DFT results

K₂HgGeSe₄ (I-42m) by HSEsol -> net moment 0.00 μB/atom
strontium pyrotantalate (Fd-3m) by r²SCAN -> net moment 0.00 μB/atom
Ba₆Bi₃O (Cmc2₁) by r2SCAN+rVV10 (remark: the magnetic order is undecided) -> net moment 0.08 μB/atom
Sr₂Cu₂NpS₅ (C2/m) by r²SCAN (remark: the magnetic order is undecided) -> net moment 0.00 μB/atom
YSc₂Zn₉ (R-3m) by r²SCAN -> net moment 0.00 μB/atom
BaGe (Cmcm) by r²SCAN -> net moment 0.00 μB/atom
GaO (Imm2) by r2SCANh -> net moment 0.00 μB/atom
Sr₆ScAl(BO₃)₆ (R-3) by r2SCAN0 -> net moment 0.00 μB/atom
tin sesquioxide (P2₁/c) by HSE -> net moment 0.00 μB/atom
Ca₃Au₂Bi₂ (Immm) by r2SCAN+rVV10 -> net moment 0.00 μB/atom
B8 beryllium telluride by r2SCAN+rVV10 -> net moment 0.00 μB/atom
gadolinium borate (C2/c) by r²SCAN (remark: the magnetic order is undecided) -> net moment 0.47 μB/atom; vs measured: saturation moment per atom = 1.32 μB (powder, 2 K, magnetisation saturated in 9 T)
Rb₂Ge₂S₅ (C2/c) by r2SCANh -> net moment 0.00 μB/atom
ZnAlAsS (R3m) by HSE06+D3 -> net moment 0.00 μB/atom
Ti₈O₁₃ (R-3) by r2SCANh -> net moment 0.00 μB/atom
Sc3Cu4Ge4 (Immm) by GGA-PBEsol -> net moment 0.00 μB/atom
Sc₃SbSe₂ (C2/c) by GGA-PBEsol -> net moment 0.00 μB/atom
Ag₃Hg₂In₃Te₈ (P-4) by r2SCAN+rVV10 -> net moment 0.00 μB/atom
3R-niobium diselenide (R3m) by rev-vdW-DF2 -> net moment 0.00 μB/atom
Ag2MgGeO4 (I-4) by r2SCAN+rVV10 -> net moment 0.00 μB/atom
MgAuSb (F-43m) by r²SCAN -> net moment 0.00 μB/atom
In₄SnTe₈ (R3m) by HSEsol -> net moment 0.00 μB/atom
Th₂Se₅ (Pbcn) by r2SCANh -> net moment 0.00 μB/atom
Zn2Al2S5 (P21) by r²SCAN -> net moment 0.00 μB/atom